Experimentally, unstrained SiO2 (P41212) has a volume of 14.35 Å³/atom (diffraction). When low cristobalite (silicon dioxide) (uniaxial strain ε = -2% along [001]) is calculated with Tersoff (force field), the mean atomic volume is 15.1 Å³ per atom.
In experiments on unstrained Li2O (Fm-3m), the band gap is 8.0 eV. When Li2O [Fm-3m] (+3.6% biaxial strain in the (110) plane) is calculated with GW (G0W0@PBE), the computed bandgap energy is 7.08 eV.
When CuPt-ordered GaAlAs2 [R3m] (-2.25% uniaxial strain along [0001], other dimensions held) is calculated with HSE03, the computed lowest direct band-gap energy E_dir is 1.579 eV.
When MgZnGe₂O₆ [R3, #146] is calculated with r²SCAN, the computed bandgap energy is 3.91 eV.
We ran LDA on α-CsCrCl3 [P63/mmc] (no spin) and found that its DOS within ~0.2 eV of E_F is 1.986 states/eV per atom.
We ran PBEsol on HfSiC₂ [P6₃mc, #186] and found that its harmonic mean of the directional hole effective masses is 1.261 m_e.
When In₆N₅P [P3m1, #156] (-0.8% equibiaxial strain in (0001)) is calculated with GFN1-xTB (tight binding), the strain-induced change in total energy is 0.882 meV/atom and the average of the two in-plane principal stresses (tension taken as positive) is -0.905 GPa.
We ran PBE on B₂AlP₂N [P3m1, #156] and found that its density is 2.908 g/cc, its mean nearest-neighbour distance is 1.913 Å, its lattice parameter a is 3.158 Å, its c is 8.234 Å and its average of the 3 shortest interatomic distances from the N site is 1.878 Å.
When ordered Ga₀.₅Al₀.₅P [P3m1, #156] (uniaxial strain ε = +3% along [0001]) is calculated with LDA, the average lateral strain is -0.530 %.
When CeCuSiH [P3̄m1, #164] is calculated with PBE (remark: doubtful), the shear modulus (VRH average) is 67.44 GPa, the E_Hill is 163.0 GPa, the elastic constant C11 is 210.9 GPa, the elastic constant C12 is 58.68 GPa, the elastic constant C13 is 53.32 GPa and the elastic constant C33 is 118.2 GPa.
When LaYAl2O6 [R32] (-3% uniaxial strain along [0001]) is calculated with PBE, the strain-induced change in total energy is 10.81 meV/atom and the axial stress under uniaxial loading (tensile positive) is -10.59 GPa.
We ran HSE06 on InGa3P4 [P3m1] and found that its computed lowest direct band-gap energy E_dir is 1.628 eV.
We ran PBEsol on LuPtBi [P4₂/mmc, #131] and found that its mean atomic volume is 24.6 Å³ per atom.
In experiments on V2O5 (Pmmn), the volume is 12.91 Å³/atom (diffraction). When α-V2O5 [Pmmn] is calculated with LAK, the mean atomic volume is 12.7 Å³ per atom.
We ran GFN1-xTB (tight binding) on Pb₅CdTe₆ [C2/m, #12] and found that its mean atomic volume is 30.1 Å³ per atom.
We ran GW (G0W0@PBE) on PbFCl-type CaFCl (at 10 GPa) and found that its computed bandgap energy is 8.60 eV.
We ran MACE-MPA-0 (machine-learned potential) on CoAg [Cmmm] (remark: without LO-TO splitting) and found that its ω_max(Γ) is 189 cm-1.
When InAl₂P₂As [P3m1, #156] is calculated with PET-MAD-S 1.6 (machine-learned potential) (remark: without LO-TO splitting), the ω_max(Γ) is 431 cm-1.
We ran PBEsol on Hf2Nb2CrN5 [R3m] (-4.5% biaxial strain in the (0001) plane) and found that its magnetic moment per atom is 0.20 μ_B/atom.
We ran PET-OMAD-S (machine-learned potential) on C7Si [P3m1] and found that its shear modulus (VRH average) is 326.0 GPa, its E_Hill is 736.2 GPa, its elastic constant C11 is 771.9 GPa, its elastic constant C12 is 161.2 GPa, its elastic constant C13 is 30.18 GPa and its elastic constant C33 is 993.4 GPa.
Experimentally, unstrained PbTiO3 (P4mm) has a volume of 12.67 Å³/atom (158 K, diffraction). We ran MACE-MPA-0 (machine-learned potential) on tetragonal PbTiO3 [P4mm] (+3% uniaxial strain along [110]) and found that its mean atomic volume is 14.5 Å³ per atom.
We ran rev-vdW-DF2 on a freestanding sheet of ordered PbSe₀.₅Te₀.₅ and found that its electron affinity (EA) is 3.71 eV.
When a sheet of SnBiInTe4 (+1.5% biaxial strain in its plane) is calculated with PBE, the mean nearest-neighbour distance is 3.076 Å, the thickness t measured between outermost atomic centres is 10.80 Å, the shortest In nearest-neighbour distance is 2.935 Å and the first-shell In bond distance (max.) is 3.248 Å.
When TaTiSiGe [Pmm2, #25] is calculated with r²SCAN, the DOS within ~0.2 eV of E_F is 0.527 states/eV per atom and the mean Fermi speed is 5.118 10⁵ m/s.
We ran HSE06 on GeSi₂O₆ [C2, #5] (-2.4% equibiaxial strain in (001)) and found that its computed bandgap energy is 6.82 eV.
When Mg₆ZnO₇ [C2/m, #12] is calculated with PBEsol, the E_form is -2.62 eV/atom.
We ran PBEsol on hexagonal WC [P-6m2] (-4.5% biaxial strain in the (0001) plane, other dimensions held) and found that its mean nearest-neighbour distance is 2.136 Å, its shortest W nearest-neighbour distance is 2.136 Å and its first-shell W bond distance (max.) is 2.136 Å.
When unstrained CdSb (Pbca) is measured, the volume is 28.46 Å³/atom (diffraction). When cadmium antimonide [Pbca, #61] (-1.5% equibiaxial strain in (001)) is calculated with LDA, the mean atomic volume is 27.1 Å³ per atom.
In experiments on unstrained HfO2 (P21/c), the volume is 11.53 Å³/atom (diffraction). When HfO2 [Pca21] (-1.2% biaxial strain in the (001) plane) is calculated with SevenNet-l3i5 (machine-learned potential), the mean atomic volume is 11.1 Å³ per atom.
When cubic LiWO₃ [Pm3̄m, #221] is calculated with LDA (remark: doubtful), the DOS within ~0.2 eV of E_F is 0.186 states/eV per atom.
We ran PBE on Hf₂ZrTiO₈ [P4̄m2, #115] (at 3 GPa) (remark: doubtful: the differences between the cells may be largely numerical noise or rounding) and found that its harmonic mean of the directional hole effective masses is 1.195 m_e.
We ran LDA on tantalum phosphide [I4₁md, #109] and found that its shear modulus (VRH average) is 123.5 GPa, its E_Hill is 313.7 GPa, its elastic constant C11 is 381.7 GPa, its elastic constant C12 is 189.3 GPa, its elastic constant C13 is 151.4 GPa and its elastic constant C33 is 313.3 GPa.